La5Ni5Cu2 (C2/m), substitutional Ca on the La site (11-fold site), 1 in 15 | HSE06 hybrid DFT | electronic DOS in a window of about ±0.4 eV centered on the Fermi energy 0.524 states/eV per atom
K2Na3AuO4 (C2/m) | HSE06 hybrid DFT | calculated largest eigenvalue gap in the neighborhood of the Fermi level 3.226 eV | calculated E_gap (HOMO-LUMO) 3.226 eV
Sn3Si5C6Ge2 (P1), substitutional Sb on the Si site (site 5 of 5), 1 in 10 | PET-MAD-S 1.6 (machine-learned potential) (remark: doubtful: the cells may differ in a second way, such as a distortion that only some of them made, so their differences needn't come from the stated change) | energy of substitution 1.99 eV
chalcopyrite CuInTe2, substitutional Hg on the Cu site, 1 in 10 | HSE06 hybrid DFT | calculated largest eigenvalue gap in the neighborhood of the Fermi level 0.818 eV | calculated E_gap (HOMO-LUMO) 0.000 eV [experiment: undoped CuInTe2 (I-42d): band gap 0.95 eV]